DFT results

EuPt2 (space group P63/mmc)
functional: r²SCAN
net magnetic moment μ: 2.31 μ_B/atom
experiment: EuPt2 (Fd-3m): net moment = 2.33 μB/atom (by magnetisation measurements, on a single crystal)

CsPd4Sb2 (space group Cmmm, #65)
functional: r²SCAN+rVV10
net magnetic moment μ: 0.00 μ_B/atom

NaFeSiF7 (space group C2/m)
functional: r²SCAN
remark: the magnetic order is undecided
net magnetic moment μ: 0.00 μ_B/atom

ReScV (space group Cmcm, #63)
functional: r²SCAN
net magnetic moment μ: 0.00 μ_B/atom

gallium triiodide (space group R-3, #148)
functional: r²SCAN+D4
net magnetic moment μ: 0.00 μ_B/atom

O6TeTl2 (space group P-31m, #162)
functional: r²SCAN
net magnetic moment μ: 0.00 μ_B/atom

CaAgN (space group I4/mmm)
functional: r²SCAN+rVV10
net magnetic moment μ: 0.00 μ_B/atom

AlCrO4Rb2 (space group C2, #5)
functional: GGA-PBE
net magnetic moment μ: 0.38 μ_B/atom

cubic perovskite strontium hafnate
functional: r²SCAN
net magnetic moment μ: 0.00 μ_B/atom

ordered Ga1.5Al0.5O3 (space group Cm, #8)
functional: r²SCAN
net magnetic moment μ: 0.00 μ_B/atom

CrFeS4Ti (space group Imma, #74)
functional: r²SCAN
net magnetic moment μ: 0.00 μ_B/atom

Ce3Th2O10 (space group R-3m)
functional: r²SCAN
net magnetic moment μ: 0.00 μ_B/atom